rhombohedral InGa3SbP3 (R3m) by PBEsol+D3(BJ)-ATM → K0 74 GPa
monoclinic AgCu2Sn (P21/m) by PBE+D3(BJ) (remark: doubtful: it includes the strain energy of another functional's geometry) → ΔEf 0.0 eV per atom
tetragonal barium dioxide, chlorine substituting for oxygen, Cl doping level: 10% by r2SCAN+rVV10 → M_tot per cell 1 Bohr magnetons, maximum site-projected spin moment 0.627 Bohr magnetons
monoclinic KSbS2 (C2/c), (001) slab, film thickness 11.9 Å by DFT-PBEsol → ionization potential 4.7 eV
trigonal lead metaantimonate (PbSb2O6) (P-31m) by DFT-PBEsol (remark: doubtful: it includes the strain energy of another functional's geometry) → ΔEf -1.4 eV per atom
tetragonal barium aluminum niobate (Ba2AlNbO6) (P4/mmm) by DFT-PBEsol (remark: doubtful) → direction-averaged hole mass mh (harmonic mean) 1.443 m_e
tetragonal dicobalt boride (Co2B) (I4/mcm) by DFT (LDA) → mean density of states in a window of roughly ±0.2 eV centred on EF 1.043 states/eV per atom, spin polarisation in the vicinity of the Fermi level -53.81 %, maximum site-projected spin moment 1.134 Bohr magnetons [measured: ordered moment 0.8 μB (tetragonal CuAl2-type, for Co)]
tetragonal antimonyl bromide (SbOBr) (P4/nmm), 2D sheet, 2-layer slab by hybrid DFT (HSE06) → calculated Eg 2.4 eV
rhombohedral Y2Sc2AlN5 (R3m), hafnium substituting for yttrium (site 1 of 2), 1 out of 6 by DFT-PBEsol → a-axis length 3.212 angstrom, lattice parameter c 39.02 angstrom, average distance from the impurity site to the 6 nearest atoms 2.235 angstrom, atomic volume change ΔΩ/Ω0 -1.864 %
zircon-type LuVO4 (I41/amd), (110) surface, 10.0 Å film by DFT (r2SCAN) → calculated Eg 3.1 eV [measured: bulk LuVO4 (I41/amd): band gap 3.8 eV (single crystal)]
W2Se3Te (C2/m), sheet, 1 layer by LAK (remark: doubtful) → ionization potential 4.8 eV
TaB (Fm-3m), (001) surface, 13.8 Å film by DFT-PBE → surface energy σ 2.1 J m-2
Al2Cu, (101) film, about 8 Å thick by DFT-PBEsol → a-axis length 4.880 angstrom, length of lattice vector b 4.880 angstrom, average nearest-neighbor distance 2.489 angstrom, distance between the outermost atomic planes 6.199 angstrom
monoclinic ordered Ge0.25Si0.75O2 (C2/m), neutral oxygen-site vacancy (site 1 of 3), 36 atoms per supercell, pure elements as reference by PBE+D3 (remark: doubtful: it includes the strain energy of another functional's geometry) → defect formation energy 5.1 eV
AlSb (F-43m), (110) surface, 8.7 Å film by hybrid DFT (HSE06) → ionization potential 5.3 eV [measured: ionisation energy 5.22 eV ((110) face)]
trigonal BeCdHgSe3 (P3m1), (11-20) slab, film thickness 6.1 Å by DFT (r2SCAN) → calculated Eg 1.8 eV
wurtzite indium monoantimonide (P63mc), (10-10) slab, film thickness 8.0 Å by SevenNet-0 (machine-learned potential) → surface energy σ 0.3 J m-2
orthorhombic rhenium (Re) (Cmcm) by DFT-PBE → a-axis length 2.773 angstrom, length of lattice vector b 4.806 angstrom, lattice parameter c 4.481 angstrom, theoretical density 20.71 g/cm3, average nearest-neighbor distance 2.754 angstrom, mean Re–neighbor distance (12 nearest neighbors) 2.764 angstrom [measured: Re (P63/mmc): density 21.02 g/cm³ (given as specific gravity)]
α-stannous sulfide, (010) slab, film thickness 8.0 Å by DFT-PBE → surface energy σ 0.3 J m-2
monoclinic Sb3GaSe4Te2 (Cm) by r2SCAN+D3(BJ) → calculated Eg 0.3 eV
orthorhombic SnSi2CGe2 (Imm2) by DFT (LDA) → ΔEf 0.2 eV per atom
trigonal PdPtSbSn (P3m1) by DFT-PBE (remark: doubtful: it includes the strain energy of another functional's geometry) → ΔEf -0.4 eV per atom
trigonal ordered Si0.5Ge0.25Sn0.25 (P3m1), (11-20) slab, H-terminated 4.1 Å slab by DFT-PBE → ionization potential 5.5 eV
byströmite (magnesium antimonate) by r2SCAN+D3(BJ) → ΔEf -2.0 eV per atom [measured: formation enthalpy -1733 kJ/mol (at 298 K, from the Gibbs energy and entropy)]